Calculated properties

LuYAl2O6 (lutetium yttrium aluminum oxide) (Imm2) was studied in PBE, where its volume per atom equals 10.2 Å^3/atom.
Within MACE-MPA-0 (machine-learned potential), Sr$_2$TiSnO$_6$ (No. 87) (+2.4% biaxial strain in the (001) plane) is found to have a volume per atom of 13.3 Å^3/atom.
Within PBEsol, InBPAs (No. 156) is found to have a volume per atom of 19.1 Å^3/atom.
CuNbO$_3$ (No. 148) was studied in MACE-MPA-0+D3(BJ) (machine-learned potential), where its volume per atom equals 11.6 Å^3/atom. Measurements on CuNbO3 (C2/m) find a volume of 13.54 Å³/atom (diffraction).
Within WC, ordered Al$_{0.5}$Ga$_{0.5}$P (No. 115) (-3% biaxial strain in the (001) plane) is found to have a volume per atom of 19.9 Å^3/atom.
Within r2SCAN, RbC8 (Fddd) is found to have a volume per atom of 13.3 Å^3/atom.
YPtMg (P-62m) was studied in r2SCAN, where its volume per atom equals 21.2 Å^3/atom.
Within rev-vdW-DF2, In$_7$GaWSe$_7$ (No. 156) is found to have a volume per atom of 27.6 Å^3/atom.
InPS$_4$ (No. 82) (-3% uniaxial strain along [001]) was studied in PBEsol, where its volume per atom equals 23.7 Å^3/atom. As measured, unstrained InPS4 (I-4) has a volume of 23.87 Å³/atom (diffraction).
Within PBEsol, rock-salt HfC (Fm-3m) is found to have a volume per atom of 12.2 Å^3/atom.
Within PBEsol, PdNiGeSi (No. 6) is found to have a volume per atom of 13.9 Å^3/atom.
Within PBEsol, PtRuRe$_2$Si$_2$ (Pmn2$_1$) ((010) biaxial strain, ε = +0.8%) is found to have a volume per atom of 13.7 Å^3/atom.
Within PW91, bcc Ta is found to have a volume per atom of 18.2 Å^3/atom. Measurements on Ta (Im-3m) find a volume of 18.06 Å³/atom (diffraction).
Within PBE, MoCoSi (F-43m) is found to have a volume per atom of 14.2 Å^3/atom.
Within PET-OMat-S (machine-learned potential), ordered MnS$_{0.5}$Te$_{0.5}$ (No. 8) is found to have a volume per atom of 26.7 Å^3/atom.
PbTiCSn (No. 156) (at 4 GPa) was studied in rev-vdW-DF2, where its volume per atom equals 20.3 Å^3/atom.
Within PET-MAD-S 1.6 (machine-learned potential), ordered In$_{0.25}$Al$_{0.75}$N (No. 156) is found to have a volume per atom of 11.6 Å^3/atom.
zinc-blende GeC (F-43m) (-2.25% biaxial strain in the (110) plane) was studied in PET-OMAD-S (machine-learned potential), where its volume per atom equals 11.5 Å^3/atom.
CoV$_2$S$_2$Se$_2$ (No. 8) (-0.5% biaxial strain in the (001) plane) was studied in PET-OMat-S (machine-learned potential), where its volume per atom equals 15.5 Å^3/atom.
WTiO$_4$ (No. 119) (+3% biaxial strain in the (001) plane) was studied in rSCAN, where its volume per atom equals 11.5 Å^3/atom.
NbSb$_2$ (No. 12) (-1.6% biaxial strain in the (010) plane) was studied in PBEsol, where its volume per atom equals 21.7 Å^3/atom. In experiments on unstrained NbSb2 (C2/m), the volume is 22.35 Å³/atom (diffraction).
Ag$_3$Cu$_3$Sb$_2$ (No. 25) was studied in PET-OMat-S (machine-learned potential), where its volume per atom equals 17.7 Å^3/atom.
Within MACE-MPA-0 (machine-learned potential), CuZr (Cm) (-2.4% biaxial strain in the (100) plane) is found to have a volume per atom of 17.6 Å^3/atom.
Within PBEsol, SrTiO3 (Amm2) (-0.8% uniaxial strain along [100]) is found to have a volume per atom of 11.8 Å^3/atom. As measured, unstrained SrTiO3 (Pm-3m) has a volume of 11.91 Å³/atom (diffraction).